DFT results

| Crystal | Symmetry | System | Theory | Result | experiment |
|---|---|---|---|---|---|
| Sc-Ru-Rh-Ga compound Sc₃RuRh₂Ga₃ | P6̄2m | (101̄0) facet, 6.3 Å slab | HSE06 | calculated band gap 0.00 eV | - |
| InGaSSe | R3m | Ge substituting for Ga (next to 1 In and 3 Se), 1 in 8 | LDA | calculated gap between filled and empty levels 0.000 eV | - |
| FeCr2O4 | Cmcm | neutral Cr vacancy, 42-atom cell | HSE06 | calculated widest gap near the Fermi level 0.806 eV; calculated gap between filled and empty levels 0.686 eV; net spin moment of the cell 4 μB; largest spin moment on one atom 4.060 μB | undoped FeCr2O4 (Fddd): band gap = 2.5 eV (single crystal, 10 K, optical conductivity onset from reflectivity) |
| YBiV₂O₈ (yttrium bismuth vanadium oxide) | I4̄m2 | (100) facet, 3.6 Å slab | LDA+U | ionization energy 7.30 eV | - |